Simulation summary

Crystal, Symmetry, Case, expt., Theory, Remark, Result
tetragonal BiOBr, P4/nmm, -, "smallest direct gap = 3.0 eV (293 K, optical absorption)", PBE+D3(BJ), -, "calculated direct gap E_g,dir 2.361 eV"
ordered Sn₀.₅Ge₀.₂₅Si₀.₂₅, "Pmm2, #25", -2% (001) biaxial strain, -, PBE, -, average volume per atom 28.4 Å³/atom
Al₃Ni₅, "Cmmm, #65", -1% (001) biaxial strain, unstrained Al3Ni5 (Cmmm): density = 6.7 g/cm³, PBEsol, -, unit-cell parameter a 6.515 Å; b-axis lattice constant 7.315 Å; c lattice constant 3.757 Å; density 6.944 g/cm3; nearest-neighbor distance averaged over all atoms 2.413 Å; shortest center-to-vertex distance in the Ni coordination polyhedron 2.371 Å
AlB₂N₃, "Cmc2₁, #36", -1.6% (010) biaxial strain, -, r²SCAN, -, average volume per atom 7.1 Å³/atom
hexagonal cesium cadmium bromide, -, -, "refractive index = 1.76 (at 1000 nm, quoted in a review table)", PBEsol, -, lowest zone-center optical phonon frequency (negative if imaginary) 20.69 cm⁻¹; ε_∞ (isotropic average) 3.568; static refractive index n(0) averaged over directions 1.889
β-silicon nitride, -, "uniaxial ε_[0001] = +1.5%, ε_⊥ = 0", unstrained Si3N4 (amorphous): band gap = 5.0 eV (298 K), HSE06@PBE, -, calculated bandgap 5.47 eV
brookite titanium dioxide, -, -, volume = 10.72 Å³/atom (diffraction), Buckingham (force field), -, average volume per atom 10.6 Å³/atom
CrMnTe2, P4/mmm, -, -, r²SCAN, -, average volume per atom 24.4 Å³/atom
YIn3N4, Pmmm, -, -, PET-MAD-S 1.6 (machine-learned potential), -, average volume per atom 13.1 Å³/atom
ordered Cd₀.₅Hg₀.₅S₀.₅Te₀.₅, "P3m1, #156", +1% uniaxial strain parallel to [0001], -, PBEsol+D3, -, lowest zone-center optical phonon frequency (negative if imaginary) 15.60 cm⁻¹
GeSi2O6, C2, -2.4% biaxial strain in the (001) plane, -, HSE06@PBE, -, calculated bandgap 6.77 eV
HfSSe, -, "2D form, biaxial in-plane strain ε = -0.5%", -, PET-MAD-S 1.6 (machine-learned potential), without LO-TO splitting, top zone-centre optical mode 306 cm⁻¹